DFT results

La3Ni4 (Cmcm, #63) was studied in r²SCAN, where its density equals 7.71 g/cm³, its energy above competing phases equals 5 meV/atom, its cohesive energy equals 4.61 eV/atom and its states at Fermi level equals 0.70 per eV per atom. Within r2SCAN+rVV10, AgNiPS4 (P42/mbc) is found to have a theoretical band gap of 0.81 eV. Within r2SCAN+rVV10, BiNNi3 (Cmcm, #63) is found to have a density of 8.94 g/cm³, an energy above competing phases of 17 meV/atom, a cohesive energy of 4.41 eV/atom and a states at Fermi level of 0.68 per eV per atom. Within r²SCAN, Ca3Si4 (P6_3/m, #176) is found to have a formation energy of -0.53 eV per atom. In the lab, it shows a formation enthalpy of -284.2 kJ/mol, or -0.4208 eV/atom (powder, 298 K, Knudsen effusion mass spectrometry and microbalance). Within r²SCAN, MgNpO6Ru (Cmm2, #35) is found to have a formation energy of -2.40 eV per atom. Within r²SCAN, FeMn2Os (P4/mmm, #123) is found to have a magnetic moment of 0.76 μB per atom. Within r2SCAN+U, C2MnO6Sr (P2_1/c, #14) is found to have a theoretical least direct gap of 4.56 eV. ThFe4Al8 (I4/mmm) was studied in r²SCAN, where its lead of parallel spins with both orders on one structure equals -20.9 meV per magnetic atom, its change of the lead of parallel spins for each 1% more volume equals -1.38 meV per magnetic atom, its excess volume of parallel spins over the opposed order equals -0.38 % and its size of the moments with parallel spins over that in the opposed order equals 0.98. N2TiY (P4/n, #85) was studied in r²SCAN, where its magnetic moment equals 0.00 μB per atom. Ga7Ge2 (C2/m, #12) was studied in r²SCAN, where its volume equals 20.4 Å³ per atom. CrTe4V (Pnma, #62) was studied in r2SCAN+rVV10, where its density equals 6.51 g/cm³, its energy above competing phases equals 26 meV/atom, its cohesive energy equals 3.56 eV/atom and its states at Fermi level equals 0.27 per eV per atom. Within r²SCAN, SnZn2Zr2 (Immm, #71) is found to have a magnetic moment of 0.00 μB per atom. C12Fe8La21Sb7 (Fm-3m, #225) was studied in r²SCAN, where its shear modulus equals 40 GPa and its Young's modulus equals 100 GPa. Cd3Se2Te (Imm2, #44) was studied in r2SCAN+rVV10, where its density equals 5.68 g/cm³, its energy above competing phases equals 8 meV/atom and its cohesive energy equals 2.63 eV/atom. Within r2SCAN+rVV10, a (110) slab of As4CdIn2Sn (I-42m, #121) is found to have a surface energy of 0.69 J/m². Within r²SCAN, CoPd9Tl2As2 (Cmm2) is found to have a largest atomic moment of 1.59 μB, a magnetisation of 0.00 T, a size of the spin polarisation at Fermi level of 0.00 % and a lead of parallel spins over the best other order of -5 meV per magnetic atom. Within r2SCAN+rVV10, W3RhP2 (I-4m2) is found to have a theoretical band gap of 0.00 eV. CoGaNbS4 (Pnnm, #58) was studied in r2SCAN+rVV10, where its theoretical band gap equals 1.00 eV. Within r2SCAN+rVV10, the (001) surface of NbMoMn4AlSn (P4/mmm) is found to have a surface energy of 1.67 J/m². MoN2NbZr (P4/nmm, #129) was studied in r²SCAN, where its shear modulus equals 158 GPa and its Young's modulus equals 399 GPa. NaTlRhMo2O3(PO4)3 (P21/m) was studied in r2SCANh (remark: the magnetic order is undecided), where its magnetic moment equals 0.09 μB per atom. CaFeNbO6Sr (Cc, #9) was studied in r²SCAN, where its bulk modulus equals 154 GPa. Ga2O2Ti (Cm, #8) was studied in r²SCAN, where its density equals 4.83 g/cm³, its energy above competing phases equals 107 meV/atom, its cohesive energy equals 5.10 eV/atom and its states at Fermi level equals 0.26 per eV per atom. AuInO4Zn2 (R3m, #160) (temperature: 300) was studied in scattering in proportion to the density of states in r2SCAN with spin-orbit coupling, where its Seebeck coefficient without doping at 300 K, with scattering in proportion to the density of states equals -163 μV/K. PdSi6 (P3m1) was studied in r²SCAN, where its density equals 3.40 g/cm³, its energy above competing phases equals 37 meV/atom, its cohesive energy equals 4.70 eV/atom and its states at Fermi level equals 0.13 per eV per atom. Within r2SCAN+rVV10, Hg2PoS (F-43m, #216) is found to have a formation energy of -0.04 eV per atom. Ag2As2V (C2/m, #12) was studied in r2SCAN+rVV10, where its volume equals 16.9 Å³ per atom. Within r²SCAN, Ag3GeInO5 (Cm, #8) is found to have a magnetic moment of 0.00 μB per atom. Within r²SCAN, AgHg3Si2OF13 (R3m) is found to have a density of 6.93 g/cm³ and a cohesive energy of 3.66 eV/atom. Within r²SCAN, AlB2O4(OH) (P21/c) is found to have a volume of 7.3 Å³ per atom. Mn13Si3 (P4mm, #99) was studied in r²SCAN, where its density equals 6.61 g/cm³, its energy above competing phases equals 60 meV/atom, its cohesive energy equals 3.65 eV/atom and its states at Fermi level equals 0.61 per eV per atom. Sb3Te5 (P2/c, #13) was studied in r2SCAN+rVV10, where its magnetic moment equals 0.00 μB per atom.